DFT results

Cs2TcCl4I2 (space group I4/mmm, No. 139) by LAK -> density of states N(E) averaged over approximately EF ± 0.4 eV 0.882 states/eV per atom
chalcopyrite-type zinc tin phosphide by PBEsol+U -> calculated maximum gap around the Fermi energy 0.959 eV, calculated electronic gap between occupied and empty levels 0.959 eV; vs expt.: band gap = 1.67 eV (295 K, band-to-band photoluminescence)
MoCuAl2 (space group Cmmm, No. 65), point defect V_Mo[0], supercell of 32 atoms by GGA-PBEsol -> density of states N(E) averaged over approximately EF ± 0.4 eV 0.373 states/eV per atom
D024 TiPt3 (space group P63/mmc), Fe substituting for Ti (site 2 of 2), 1 in 8 by GGA-PBEsol -> energy of substitution 2.73 eV
(100)-oriented Mg2Pd2In3 surface (space group C2/m, No. 12), 9.1 Å slab by HSE (remark: doubtful: it includes the strain energy of another functional's geometry) -> surface formation energy 0.90 J m⁻²
NiV2Se6 (space group C2/m), As substituting for Se (site 2 of 3), 1 in 18 by DFT-LDA -> density of states N(E) averaged over approximately EF ± 0.4 eV 0.429 states/eV per atom
Na3B20 (space group P2/m, No. 10), point defect F_B (site 2 of 6), substituted fraction x = 1/40 by HISS -> density of states N(E) averaged over approximately EF ± 0.4 eV 0.063 states/eV per atom
Ti3MoZn2 (space group Cmmm, No. 65) by HSE -> ΔHf -0.18 eV atom⁻¹
In3Ga3SeTe5 (space group Cm, No. 8) by r²SCAN+D3(BJ) -> a 18.00 Å, b 4.144 Å, cell parameter along the c axis 10.62 Å
Mg2Sc2Ir4B (space group I4/mmm), (101) surface, 18.7 Å film by SevenNet-0 (machine-learned potential) -> surface formation energy 1.36 J m⁻²
YbFeGe (space group C2/m, No. 12) by HSE -> density of states N(E) averaged over approximately EF ± 0.2 eV 0.404 states/eV per atom, DOS spin polarization near EF 3.75 %, highest spin moment of any atom 2.876 Bohr magnetons
TiVSi4 (space group C2/m), (001) surface, 14.2 Å film by GGA-PBEsol -> surface formation energy 1.49 J m⁻²
Y4Al2O (space group I4/mmm) by MACE-MPA-0 (machine-learned potential) (remark: without LO-TO splitting) -> highest optical phonon frequency at Γ 398 1/cm
TlPS3 (space group Immm), (110) surface, 15.4 Å film by HISS (remark: doubtful: the k-points may have missed a band edge, or a crossing of bands) -> calculated band gap 3.42 eV
Zr4TiN5 (space group I4/m, No. 87) by GGA-PBEsol -> cell volume per atom 11.4 Å^3/atom
RhPt3 (space group I4/mmm, No. 139), point defect Fe_Rh, substituted fraction x = 1/8 by r²SCAN+rVV10 -> density of states N(E) averaged over approximately EF ± 0.4 eV 1.254 states/eV per atom, DOS spin polarization near EF 0.47 %, total spin magnetic moment of the cell 16.78 Bohr magnetons, highest spin moment of any atom 3.537 Bohr magnetons